DFT results

Y3Cu3Sb4 (I-43d, no. 220) by r²SCAN → cell volume per atom 21.9 Å³/atom
chalcopyrite CuBS2 by vdW-DF-cx → cell volume per atom 14.0 Å³/atom
PdHfS4 (P-3m1) by r²SCAN+rVV10 → cell volume per atom 20.6 Å³/atom
BaHgS2 (R-3m, no. 166) by r²SCAN+rVV10 → cell volume per atom 38.2 Å³/atom; vs lab value: BaHgS2 (Pmc21): volume = 27.86 Å³/atom (296 K, diffraction)
BaTaNbO6 (Pmc2_1, no. 26) by PBEsol → cell volume per atom 13.7 Å³/atom
NaLiTeO4 (Pmc21) by r²SCAN → cell volume per atom 11.7 Å³/atom
ZnAlSbSe (Pmm2, no. 25) by r²SCAN+rVV10 → cell volume per atom 25.8 Å³/atom
KC3 (P-3m1, no. 164) by r²SCAN → cell volume per atom 18.7 Å³/atom